Simulation summary

Calculations on ordered Sn0.5Ge0.25Si0.25 in Pm, no. 6 (+3.6% [010]/[100] shear strain) with PBE+D3 yield a calculated band gap of 0.00 eV.
With PBE, we obtain for a sheet of BiSbSTe2 (+4.5% biaxial strain in its plane) a lowest optical phonon frequency at Γ (imaginary shown as negative) of 37.29 cm⁻¹.
With optB88-vdW, we obtain for a nanosheet of PtTe2 (+2% in-plane biaxial strain) an electron affinity (EA) of 4.20 eV.
With PBEsol, we obtain for VHfCu2O4 in P4/mmm, no. 123 an average volume per atom of 10.0 Å³ per atom.
With vdW-DF-cx, we obtain for rhombohedral perovskite RbGeI3 ((10-10)-plane biaxial strain: +3%) (remark: doubtful: the k-mesh, or the interpolation on it, may be too coarse) an effective mass of electrons of 0.17 m0.
With PBE, we obtain for YAl2N3 in Cmc21 a mh* (harmonic average over directions) of 1.277 m0.
With PBEsol, we obtain for BiNa3 in Fm-3m, no. 225 a formation energy of -0.38 eV atom⁻¹. Measurements on BiNa3 (P63/mmc) find a formation enthalpy of -180 kJ/mol (powder, experimental enthalpy quoted from thermochemical tables).
Calculations on Ge5Si7 in Cm, no. 8 ((001)-plane biaxial strain: -1%) with MACE-MPA-0 (machine-learned potential) yield an average volume per atom of 21.3 Å³ per atom.
Calculations on SnWO5 in I4mm with HSE06 yield a calculated band gap of 3.76 eV.
With PBEsol, we obtain for Zr2AgCuSi4 in P-4m2 (-0.5% uniaxial strain along [110]) a near-Fermi-level density of states (DOS, window half-width ≈ 0.2 eV) of 0.394 states/eV per atom, an E(ε) − E(0) of 0.294 meV atom⁻¹ and a σ (uniaxial, tension positive) of -1.264 GPa.
With SevenNet-l3i5 (machine-learned potential), we obtain for Ni2ThGe2 in I4/mmm, no. 139 ((001)-plane biaxial strain: -0.75%) an average volume per atom of 16.9 Å³ per atom.
With PET-OMAD-S (machine-learned potential), we obtain for Hf2SnSrO6 in P4/mmm, no. 123 an average volume per atom of 13.7 Å³ per atom.
With LDA, we obtain for HfVSSe3 in P3m1, no. 156 (AFM stacking of FM (10-10) layers) a near-Fermi-level density of states (DOS, window half-width ≈ 0.4 eV) of 0.522 states/eV per atom and a largest single-site spin moment (m_max) of 0.005 Bohr magnetons.
Calculations on vacancy-ordered double perovskite HfCs2I6 with PBE0@PBE yield a calculated direct gap Eg,dir of 3.952 eV.
Calculations on SiGeO4 in Cmmm (-2.25% biaxial strain in the (001) plane) with HSE06@PBE yield a calculated direct gap Eg,dir of 5.406 eV.
Calculations on CuAl7 in C2/m with PBEsol yield a shortest Cu–neighbor distance in the first coordination shell of 2.734 Å and a distance from copper to the furthest atom in its first coordination sphere of 2.811 Å.
With PBE+D3(BJ), we obtain for antifluorite Li2S a bulk modulus B0 of 47 GPa. When it is measured, the bulk modulus is 41 GPa.
Calculations on GaCaSiH in P3m1, no. 156 with PBE (remark: doubtful; without LO-TO splitting) yield a highest optical phonon frequency at Γ of 1138 cm⁻¹.
With Stillinger-Weber (force field), we obtain for Si-XII an average volume per atom of 18.0 Å³ per atom. Experiment gives Si (Fd-3m) a volume of 20.02 Å³/atom (298 K, diffraction).
With PW91, we obtain for Al4Ni2CoCu in Pmmm, no. 47 (under uniaxial strain of +2% in the [010] direction) a calculated band gap of 0.00 eV.
Calculations on Ga3Y in Pm-3m, no. 221 with LDA (remark: without LO-TO splitting) yield a highest optical phonon frequency at Γ of 219 cm⁻¹.
Calculations on AlKF4 in I-4m2, no. 119 with PET-MAD-S 1.6 (machine-learned potential) yield a formation energy of -3.53 eV atom⁻¹.
With r2SCAN, we obtain for AlInO3 in R3m, no. 160 a formation energy of -2.58 eV atom⁻¹.
With r²SCAN+D3(BJ), we obtain for wurtzite AlN in P63mc a static relative permittivity of 8.1. When it is measured, the static permittivity is 8.7 (ceramic, at 1 MHz).
Calculations on GaCr3P in P-421m, no. 113 with PBEsol yield a near-Fermi-level density of states (DOS, window half-width ≈ 0.2 eV) of 0.402 states/eV per atom.
With PBE, we obtain for half-Heusler NiGdSb a largest single-site spin moment (m_max) of 6.803 Bohr magnetons.
With LAK, we obtain for ordered Sc0.75In0.25N in R-3m, no. 166 ((0001) in-plane biaxial strain of -3%, no out-of-plane cell relaxation) an effective mass of electrons of 0.45 m0.
With PBEsol, we obtain for In3CuAs2Se2 in P-4m2, no. 115 (under uniaxial strain of +1.5% in the [110] direction) an a-axis lattice constant of 4.243 Å, a lattice parameter c of 11.63 Å, a mass per unit volume of 5.678 g/cm³, an avg. NN distance rNN of 2.544 Å, a shortest Se–neighbor distance in the first coordination shell of 2.420 Å and a distance from selenium to the furthest atom in its first coordination sphere of 2.641 Å.
Calculations on TaSiC2 in R3m, no. 160 with PBEsol yield a lowest optical phonon frequency at Γ (imaginary shown as negative) of 137.8 cm⁻¹.
With rev-vdW-DF2, we obtain for NbSSe in P-3m1, no. 164 an a-axis lattice constant of 3.389 Å, a lattice parameter c of 12.23 Å, a mass per unit volume of 5.566 g/cm³ and an avg. NN distance rNN of 2.519 Å.
With PBE+U, we obtain for Fe3LiRb2F12 in C2/m, no. 12 a largest single-site spin moment (m_max) of 4.420 Bohr magnetons.
With LDA, we obtain for AlCuNi in I4mm, no. 107 a calculated band gap of 0.00 eV.